DFT results

LDA run on LaZn (Pm-3m) (remark: without LO-TO splitting) finished: highest phonon wavenumber at q = 0 (without LO–TO splitting) = 125 cm⁻¹
PET-OMat-S (machine-learned potential) run on ScInN2 (P-6m2, #187), uniaxially strained by +3.6% along [0001] (remark: without LO-TO splitting) finished: highest phonon wavenumber at q = 0 (without LO–TO splitting) = 545 cm⁻¹
MACE-MPA-0+D3(BJ) (machine-learned potential) run on KGaSnO4 (P63, #173) (remark: without LO-TO splitting) finished: highest phonon wavenumber at q = 0 (without LO–TO splitting) = 848 cm⁻¹
PET-MAD-S 1.6 (machine-learned potential) run on cubic LaAlO3, -1% (001) biaxial strain (remark: without LO-TO splitting) finished: highest phonon wavenumber at q = 0 (without LO–TO splitting) = 690 cm⁻¹
MACE-MPA-0 (machine-learned potential) run on InSi2N (P63/mmc, #194) (remark: doubtful: it relaxed to a cell whose proportions differ from the given one's by over 8%; without LO-TO splitting) finished: highest phonon wavenumber at q = 0 (without LO–TO splitting) = 270 cm⁻¹
PBE run on β-brass (CuZn), under 7.5 GPa (remark: without LO-TO splitting) finished: highest phonon wavenumber at q = 0 (without LO–TO splitting) = 221 cm⁻¹
PBEsol run on AlIn3NSb3 (R3m) (remark: without LO-TO splitting) finished: highest phonon wavenumber at q = 0 (without LO–TO splitting) = 599 cm⁻¹
PBEsol run on ZrSnSe4, sheet, -2.4% biaxial strain in its plane (remark: without LO-TO splitting) finished: highest phonon wavenumber at q = 0 (without LO–TO splitting) = 252 cm⁻¹
Stillinger-Weber (force field) run on HgZnS2 (P3m1), -3.6% biaxial strain in the (0001) plane, other dimensions held (remark: without LO-TO splitting) finished: highest phonon wavenumber at q = 0 (without LO–TO splitting) = 484 cm⁻¹
MACE-MPA-0 (machine-learned potential) run on SrBi2O6 (P-31m), -1.5% uniaxial strain along [0001] (remark: without LO-TO splitting) finished: highest phonon wavenumber at q = 0 (without LO–TO splitting) = 579 cm⁻¹
r2SCAN run on Sc3In2GaN6 (R3, #146) (remark: without LO-TO splitting) finished: highest phonon wavenumber at q = 0 (without LO–TO splitting) = 626 cm⁻¹
PET-OMat-S (machine-learned potential) run on Ni5Zn4Sn (P4/mmm, #123) (remark: without LO-TO splitting) finished: highest phonon wavenumber at q = 0 (without LO–TO splitting) = 232 cm⁻¹
PBEsol run on Mg3P2 (P-3m1, #164), -1% (0001) biaxial strain (remark: without LO-TO splitting) finished: highest phonon wavenumber at q = 0 (without LO–TO splitting) = 350 cm⁻¹
PET-OMAD-S (machine-learned potential) run on BiSbTe3, atomically thin sheet, in-plane εxx = εyy = +0.8% (remark: without LO-TO splitting) finished: highest phonon wavenumber at q = 0 (without LO–TO splitting) = 168 cm⁻¹
WC run on B20 CoSi (remark: without LO-TO splitting) finished: highest phonon wavenumber at q = 0 (without LO–TO splitting) = 441 cm⁻¹ [experimental value: highest zone-centre phonon = 423.4 cm⁻¹ (B20 cubic, single crystal, 40 K, inelastic neutron scattering)]
MACE-MPA-0 (machine-learned potential) run on alpha-MoB2 (P6/mmm), +1.5% shear strain between [0001] and [11-20] (remark: without LO-TO splitting) finished: highest phonon wavenumber at q = 0 (without LO–TO splitting) = 770 cm⁻¹
PET-OMat-S (machine-learned potential) run on purple plague (AuAl2) (Fm-3m, #225), uniaxially strained by +0.8% along [001] (remark: without LO-TO splitting) finished: highest phonon wavenumber at q = 0 (without LO–TO splitting) = 235 cm⁻¹
PET-OMat-S (machine-learned potential) run on SnSi5 (Imm2, #44) (remark: without LO-TO splitting) finished: highest phonon wavenumber at q = 0 (without LO–TO splitting) = 490 cm⁻¹
PET-MAD-S 1.6 (machine-learned potential) run on TaNb2C3 (P-3m1, #164) (remark: without LO-TO splitting) finished: highest phonon wavenumber at q = 0 (without LO–TO splitting) = 564 cm⁻¹
MACE-MPA-0 (machine-learned potential) run on TlInS2-III (P63/mmc), -1% biaxial strain in the (11-20) plane (remark: without LO-TO splitting) finished: highest phonon wavenumber at q = 0 (without LO–TO splitting) = 291 cm⁻¹
PBEsol run on α-LiAlO2 (R-3m, #166), -2.4% (0001) biaxial strain (remark: without LO-TO splitting) finished: highest phonon wavenumber at q = 0 (without LO–TO splitting) = 746 cm⁻¹
PBE run on Sc4InAlN6 (C2/m, #12), uniaxially strained by +1% along [001] (remark: without LO-TO splitting) finished: highest phonon wavenumber at q = 0 (without LO–TO splitting) = 655 cm⁻¹
LDA run on cubic Ag2O (Pn-3m), +0.8% biaxial strain in the (001) plane (remark: without LO-TO splitting) finished: highest phonon wavenumber at q = 0 (without LO–TO splitting) = 601 cm⁻¹ [experimental value: unstrained Ag2O (Pn-3m): highest zone-centre phonon = 540 cm⁻¹ (powder, 300 K, far-infrared absorption)]
PBE+D3(BJ) run on PbCdI4 (P3m1, #156), +1.2% (0001) biaxial strain (remark: without LO-TO splitting) finished: highest phonon wavenumber at q = 0 (without LO–TO splitting) = 133 cm⁻¹
PBEsol run on Al2NP (P3m1, #156) (remark: without LO-TO splitting) finished: highest phonon wavenumber at q = 0 (without LO–TO splitting) = 639 cm⁻¹
PBEsol run on Al2Cu (P-3m1, #164), -2% (0001) biaxial strain (remark: without LO-TO splitting) finished: highest phonon wavenumber at q = 0 (without LO–TO splitting) = 349 cm⁻¹
PW91 run on rocksalt PbS (remark: without LO-TO splitting) finished: highest phonon wavenumber at q = 0 (without LO–TO splitting) = 40 cm⁻¹ [experimental value: highest zone-centre phonon = 65.04 cm⁻¹ (300 K, zone-centre TO phonon)]
r2SCAN run on Pb2SeTe (R-3m, #166), +1% biaxial strain parallel to (0001), zero out-of-plane strain (remark: without LO-TO splitting) finished: highest phonon wavenumber at q = 0 (without LO–TO splitting) = 121 cm⁻¹
PBE run on B2S2Te (I41md, #109), under 4.5 GPa (remark: without LO-TO splitting) finished: highest phonon wavenumber at q = 0 (without LO–TO splitting) = 785 cm⁻¹
MACE-MPA-0 (machine-learned potential) run on TiAu2 (I4/mmm, #139) (remark: without LO-TO splitting) finished: highest phonon wavenumber at q = 0 (without LO–TO splitting) = 201 cm⁻¹
PET-MAD-S 1.6 (machine-learned potential) run on CuGaSeTe (I212121, #24) (remark: without LO-TO splitting) finished: highest phonon wavenumber at q = 0 (without LO–TO splitting) = 218 cm⁻¹
PBE run on InAlSb2 (P-4m2, #115), applied [001]–[110] shear of +4.5% (remark: without LO-TO splitting) finished: highest phonon wavenumber at q = 0 (without LO–TO splitting) = 303 cm⁻¹